Crystal; Space group; Case; Method; Volume [Å³/atom]; experiment
ordered Hf0.5Zr0.5O2; P-4m2; -; SevenNet-0 (machine-learned potential); 11.5; -
ordered KTa0.5Nb0.5O3; C2; -; DFT (PBEsol); 15.7; -
Ag3Cu2GaNi2; Pmmm; external pressure of 12 GPa; PET-MAD-S 1.6 (machine-learned potential); 12.7; -
L12 Pt3In; Pm-3m; -; PET-OMat-S (machine-learned potential); 16.6; volume = 15.86 Å³/atom (diffraction)